trigonal Nb4V3Mo2 (P-3m1, no. 164) by r2SCAN+SOC -> volume 15.9 Å³/atom
InGaS3 (Cmc21) by rVV10 -> volume 23.1 Å³/atom
tetragonal BaZnGa2Al (I-4m2, no. 119) by r2SCAN+rVV10 -> volume 21.8 Å³/atom
tetragonal Ti2TaRh3 (P4/mmm, no. 123) by SevenNet-l3i5 (machine-learned potential) -> volume 15.5 Å³/atom
hexagonal Nb4B2SnTe (P-6m2, no. 187), uniaxial strain ∥ [11-20]: +1.2% by MACE-MPA-0 (machine-learned potential) -> volume 16.5 Å³/atom
monoclinic BaSiSe3 (C2/m, no. 12) by SevenNet-0+D3(BJ) (machine-learned potential) -> volume 28.6 Å³/atom
hexagonal SnGe (P-6m2, no. 187) by PET-OMat-S (machine-learned potential) -> volume 30.0 Å³/atom
InAl5Sb6 (P3m1) by r2SCAN+SOC -> volume 30.4 Å³/atom
rhombohedral Sc2SeS (R3m, no. 160) by DFT-HSE06 -> volume 18.8 Å³/atom
orthorhombic Y3Zr (Pmm2, no. 25) by PET-OMAD-S (machine-learned potential) -> volume 28.3 Å³/atom
Ta3NbRe2 (P4/mmm) by SevenNet-0 (machine-learned potential) -> volume 17.1 Å³/atom
tetragonal Li2MgH4 (I4/mmm, no. 139) by DFT-r2SCAN -> volume 10.2 Å³/atom
cubic MgZn3S4 (P-43m, no. 215), (001) biaxial strain, ε = -4.5% by SCAN -> volume 19.4 Å³/atom
TeO2 (Fdd2) by DFT-r2SCAN -> volume 16.0 Å³/atom; vs measured: TeO2 (P41212): volume = 14.66 Å³/atom (diffraction)
rhombohedral CdHfN2 (R-3m, no. 166) by DFT-r2SCAN -> volume 12.7 Å³/atom
A15 V3Au (Pm-3n) by OFR2 -> volume 14.0 Å³/atom; vs measured: V3Au (Pm-3m): volume = 15.57 Å³/atom (diffraction)